DFT results

HLE17 gives CaBaNH (P63mc, No. 186) a median of the optical transition energies of 4.942 eV. DFT-r2SCAN gives AuCu3-type Pb3U (remark: not the ground state; doubtful: the cell isn't fully relaxed) a mean atomic volume of 27 Å3/atom. When it is measured, the volume is 27.49 Å³/atom (diffraction). vdW-DF-C09 gives C6H14CuN4O12 (P-1, No. 2) (remark: doubtful: it includes the strain energy of another functional's geometry) a formation energy per atom of -0.9 eV/atom. mBEEF predicts that Ni4In (Immm, No. 71) (ferromagnetic configuration) has a magnetization M of 0.5 μB per atom.